Computed values

V3AgZn8 (No. 123)
functional: GGA-PBEsol
total magnetic moment per atom: 0.08 μB per atom

HfVS4 (No. 164), (0001) in-plane biaxial strain of -3.6%, no out-of-plane cell relaxation
functional: rev-vdW-DF2
remark: doubtful
total magnetic moment per atom: 0.14 μB per atom

pyrite CoS2, FM state
functional: GGA-PBEsol
remark: doubtful
total magnetic moment per atom: 0.28 μB per atom
experiment: CoS2 (cubic pyrite, Pa-3): saturation moment per atom 0.3 μB

TaTiO4 (No. 113)
functional: GGA-PBE
total magnetic moment per atom: 0.15 μB per atom